First-principles data

| formula | symmetry | system | method | remark | calculated band gap [eV] | experiment |
|---|---|---|---|---|---|---|
| monoclinic ordered Sn₀.₂₅Ge₀.₇₅S₂ | C2/m, monoclinic | - | r²SCAN+D3(BJ)-ATM+SOC | - | 0.90 | - |
| HfZrNiS4 | Cm | +1% biaxial strain in the (001) plane | vdW-DF-cx | doubtful: the gap is so narrow that the bands may be crossed or inverted | 0.10 | - |
| hexagonal C1 Mo2 Si1 | P6₃/mmc, hexagonal | using the Ti₂CSi cell parameters | mBEEF | - | 0.00 | - |
| hexagonal C2 Nb4 P1 S1 | P-6m2, hexagonal | - | r²SCAN+SOC | - | 0.00 | - |
| monoclinic B1 Cu1 S2 | P2₁, monoclinic | - | GW (G₀W₀@HSE06) | - | 1.87 | B1 Cu1 S2 (I-42d): optical gap 3.61 eV (at an unstated temperature, by diffuse reflectance, on a powder) |
| monoclinic ordered Sn₀.₇₅Ge₀.₂₅Se | Pm, monoclinic | uniaxial [010] strain of -1.5% | rVV10 | - | 0.50 | - |
| monoclinic Br3 Cl1 Hg1 K2 | Cm, monoclinic | - | RS-DDH | - | 4.23 | - |
| trigonal B3 P2 Sb1 | P3m1, trigonal | +1% equibiaxial strain in (0001) | HSE06 | - | 0.95 | - |
| rhombohedral Ba2 C1 N2 O1 | R-3m, rhombohedral | using the Sr₂CN₂O cell parameters | HSE06 | - | 3.77 | - |
| tetragonal Ga1 Na1 Rh1 | P4/nmm, tetragonal | - | PBEsol+SOC | - | 0.00 | - |
| Al2BAs3 | P3m1 | +1% uniaxial strain along [0001], other dimensions held | r²SCAN | - | 0.69 | - |
| cubic Au1 Ca1 Pt1 Sr1 | F-43m, cubic | - | r²SCAN | - | 0.00 | - |
| monoclinic Ag3 F7 Ti1 | Cm, monoclinic | using the Ag₃HfF₇ cell parameters | LC-ωPBE | - | 9.83 | - |
| rhombohedral Cr3 Mo1 Nb2 | R-3m, rhombohedral | -1% equibiaxial strain in (0001) | AM05 | - | 0.00 | - |
| rhombohedral ordered Cs₀.₅K₀.₅H | R3m, rhombohedral | using the CsRbH₂ cell parameters | SCAN | - | 3.13 | - |
| tetragonal Ag1 Li2 Y3 | P4/mmm, tetragonal | - | PBEsol | - | 0.00 | - |